First-principles data

compound, space group, theory, atomic volume [Å³ per atom], observed
W3Ni, Ibam, DFT (r2SCAN), 14.5, -
ruthenium diselenide, P21/m, r2SCAN+rVV10, 20.1, RuSe2 (Pa-3): volume 17.41 Å³/atom (diffraction)
TbTiVN4, Pnma, DFT (r2SCAN), 10.8, -
ScGa3O6, Ia-3, DFT (r2SCAN), 10.4, -
AgNbSiS4, Amm2, r2SCAN+rVV10, 20.5, -
MnInAl2, I4/mmm, DFT (r2SCAN), 17.0, -
CaMg3Nb5, Cm, DFT (r2SCAN), 21.8, -
orthorhombic ruthenium diboride, -, DFT (r2SCAN), 9.0, volume 8.97 Å³/atom (diffraction)
LaCrGeO5, C2/c, DFT (r2SCAN), 12.5, -
Mg3HfO5, P63/mmc, DFT (r2SCAN), 13.5, -
Cd5Fe18O32, R3m, r2SCAN+U, 11.7, -
GeSb4S4, P-3m1, r2SCAN+rVV10, 25.6, -
PdCu2Sb2, C2/m, r2SCAN+rVV10, 18.6, -
ScNbTcIn, I-4m2, DFT (r2SCAN), 18.6, -
Re2Si, Fddd, DFT (r2SCAN), 13.6, -
Li4BeSe3, I41/a, HSEsol, 17.1, -